LAK gives InCuLiS3 in Imm2 a theoretical VBM–CBM gap of 0.00 eV.
PW91 gives wurtzite GaN in P6_3mc a theoretical VBM–CBM gap of 1.72 eV. Measurements on it find a band gap of 3.4 eV (wurtzite, at Γ).
DFT (LDA) gives BaNiSTe in Pmm2 a theoretical VBM–CBM gap of 0.00 eV.
DFT-PBEsol predicts that InCuSe2 in P-4m2 (+1% biaxial strain in the (001) plane) has a theoretical VBM–CBM gap of 0.00 eV. In experiments on unstrained InCuSe2 (phase not stated), the band gap is 1.05 eV (77 K, luminescence).
DFT (LDA) gives CSi7 in Pm a theoretical VBM–CBM gap of 0.00 eV.
rev-vdW-DF2 gives PbBeSSe in P-6m2 a theoretical VBM–CBM gap of 0.00 eV.
vdW-DF-cx gives Sn8AuCo in C222 a theoretical VBM–CBM gap of 0.00 eV.
DFT-PBEsol predicts that Sb2PI in R-3m (at 4.5 GPa) has a theoretical VBM–CBM gap of 0.00 eV.
DFT-PBE predicts that MnPd in C2/m (at 6 GPa) has a theoretical VBM–CBM gap of 0.00 eV. In experiments on MnPd (P4/mmm) at ambient pressure, the band gap is 0 eV (metallic, no gap).
GLLB-SC gives LiNbO2 in P63/mmc (-1% biaxial strain in the (0001) plane) a theoretical VBM–CBM gap of 2.44 eV.
GW (G₀W₀@PBE) gives wurtzite MgO a theoretical VBM–CBM gap of 5.63 eV. Experimentally, MgO (Fm-3m) has a band gap of 7.8 eV.
PBE0@PBE gives Sb2WO6 in Aea2 a theoretical VBM–CBM gap of 2.85 eV. In experiments on Sb2WO6 (P-1), the band gap is 2.38 eV (nanostructure, UV-vis absorption edge of a suspension).
DFT-r2SCAN gives Sn3Cu in C2/m a theoretical VBM–CBM gap of 0.00 eV.
DFT (LDA) gives In3B4P7 in Cm (at 2 GPa) a theoretical VBM–CBM gap of 0.00 eV.
DFT-PBE predicts that fcc Ir (at 5 GPa) has a theoretical VBM–CBM gap of 0.00 eV. In experiments on Ir (fcc, Fm-3m) at ambient pressure, the band gap is 0 eV (a metal, no gap).
HSEsol gives Nb3TaP4 in P1 (remark: doubtful: the step to a band edge, which was taken from another method's bands, may not hold here) a theoretical VBM–CBM gap of 0.00 eV.
HSE06@PBE predicts that GeBi3SbTe7 in P3m1 (remark: doubtful: the step to a band edge, which was taken from another method's bands, may not hold here) has a theoretical VBM–CBM gap of 0.58 eV.
DFT-PBE predicts that Na3Cl2I in P-3m1 (+0.8% biaxial strain in the (0001) plane) has a theoretical VBM–CBM gap of 3.01 eV.
r2SCAN+rVV10 gives TaMoP2Cl2 in P-6m2 (at 1 GPa) a theoretical VBM–CBM gap of 0.00 eV.
DFT (LDA) predicts that GaTlF4 in I-4m2 has a theoretical VBM–CBM gap of 3.29 eV.
DFT-PBEsol predicts that rhombohedral FeF3 in R-3c (+3.38% shear strain between [11-20] and [1-100]) has a theoretical VBM–CBM gap of 1.58 eV.
r2SCAN0 gives dolomite-type BaB2TiO6 in R-3 (+2% uniaxial strain along [0001]) a theoretical VBM–CBM gap of 5.44 eV.
HSE06@PBE predicts that MgBa3P2O in P4/mmm has a theoretical VBM–CBM gap of 1.14 eV.
LDA (VWN) gives cubic TbH2 (remark: not the ground state) a theoretical VBM–CBM gap of 0.00 eV.
DFT-PBE predicts that Cr2ScCuSe6 in R3 has a theoretical VBM–CBM gap of 0.00 eV.
DFT (LDA) predicts that InAlS3 in P63/mmc (+1% uniaxial strain along [11-20]) has a theoretical VBM–CBM gap of 1.01 eV.
DFT-PBEsol predicts that Sn5S2Se2Te in Imm2 (-1.5% biaxial strain in the (010) plane) has a theoretical VBM–CBM gap of 0.00 eV.
HSEsol predicts that TiSiC2 in P3m1 has a theoretical VBM–CBM gap of 1.66 eV.
DFT-HSE06 gives AlScYN3 in Cm (+3% uniaxial strain along [010], other dimensions held) a theoretical VBM–CBM gap of 1.44 eV.
DFT-PBE gives Li2TaNbO6 in P4/m a theoretical VBM–CBM gap of 2.03 eV.
SCAN predicts that CoFeB2 in Pmc2_1 (-1.2% biaxial strain in the (001) plane) has a theoretical VBM–CBM gap of 0.00 eV.
r2SCAN+rVV10 gives Ta2O5 in Pmmn a theoretical VBM–CBM gap of 2.62 eV. Experimentally, Ta2O5 (phase not stated) has a band gap of 4.0 eV.